DFT results

When NaHf₂NF₆ (C2/m) is calculated with HSE06, the computed band gap is 5.46 eV.
We ran HSE06 on TlBC₄N₄ (I4₁/a) and found that its computed band gap is 6.20 eV.
We ran GW (G₀W₀@r²SCAN) on KBaGaTe₅ (potassium barium gallium telluride) (I4/mcm) (start: r²SCAN) and found that its computed band gap is 0.95 eV.
When Ag₃ReO₅ (silver rhenium oxide) (P-3) is calculated with r²SCAN, the computed band gap is 0.19 eV.
We ran r²SCAN+U on ZnMn(CO₃)₂ (R-3) and found that its computed band gap is 3.94 eV.
When CsLiAu2 (Pmmn) is calculated with HSE06, the computed band gap is 0.83 eV.
When the Sc-Co-Bi compound Sc₆CoBi₂ (P-62m) is calculated with PBEsol, the computed band gap is 0.00 eV.
When AgMgScF6 (Imma) is calculated with HSE06, the computed band gap is 5.14 eV.
When Zr₅Sb₃S (P6₃/mcm) is calculated with r²SCAN, the computed band gap is 0.00 eV.
We ran HSE06 on Cs₂MoO₄ (cesium molybdenum oxide) (C2/m) and found that its computed band gap is 6.15 eV.
When Cs₂InAsCl₆ (Fm-3m) is calculated with HSE06, the computed band gap is 0.55 eV.
We ran HSE06 on K₅AgAs₂ (potassium silver arsenide) (P6₃/mmc) and found that its computed band gap is 0.99 eV.
We ran HSE06 on Li3PO2F4 (Ama2) and found that its computed band gap is 8.33 eV.
As measured, SrSnO3 (Pnma) has a band gap of 4.16 eV. When tetragonal SrSnO₃ (I4/mcm) is calculated with HSE06, the computed band gap is 3.48 eV.
We ran r²SCAN on Ca2LaOsO6 (Pc) and found that its computed band gap is 1.51 eV.
When the La-Gd-Pb compound LaGdPb (P6₃/mmc) is calculated with r²SCAN, the computed band gap is 0.00 eV.
When Li₂AlCrO₄ (lithium aluminum chromium oxide) (R-3m) is calculated with HSE06, the computed band gap is 5.18 eV.
When NaMn₂SbSe (P4mm) is calculated with r²SCAN, the computed band gap is 0.75 eV.
We ran r²SCAN on ZnIr2S4 (Fd-3m) and found that its computed band gap is 1.26 eV.
When Sb2Te2S (R-3m) is calculated with HSE06, the computed band gap is 0.50 eV.
We ran HSE06 on NbTe₂Br₆ (P-1) and found that its computed band gap is 1.29 eV.
We ran HSE06 on Sr2CaUO6 (P21/c) and found that its computed band gap is 4.14 eV.
We ran r²SCAN on Na₄Ga₃As₃O₂ (P3m1) (no spin) and found that its computed band gap is 1.22 eV.
In experiments on PrSF (P4/nmm), the optical gap is 2.6 eV (tetragonal, PbFCl type, diffuse reflectance). We ran r²SCAN on PrSF (P4/nmm) (remark: 4f levels left out) and found that its computed band gap is 1.69 eV.
We ran r²SCAN+rVV10 on LuBiO₂Cl₂ (P4/nmm) and found that its computed band gap is 3.36 eV.
When CsPbCl₃ (cesium lead chloride) (P6₃mc) is calculated with HSE06, the computed band gap is 4.07 eV.
When CuAlP2Se6 (R3) is calculated with HSE06, the computed band gap is 2.27 eV.
When Ti₃RhB₄ (titanium rhodium boride) (Pmmm) is calculated with PBE, the computed band gap is 0.00 eV.
We ran PBE on LaLuO₂F₂ (R-3m) and found that its computed band gap is 4.68 eV.
When the K-Pd-Sn compound K₄PdSn₄ (I-4) is calculated with HSE06, the computed band gap is 0.79 eV.
In the lab, SrCuSF (P4/nmm) shows a band gap of 3.1 eV. We ran HSE06 on SrCuSF (P4/nmm) and found that its computed band gap is 2.88 eV.
When Sr₂ScAsO₆ (Fm-3m) is calculated with HSE06, the computed band gap is 5.35 eV.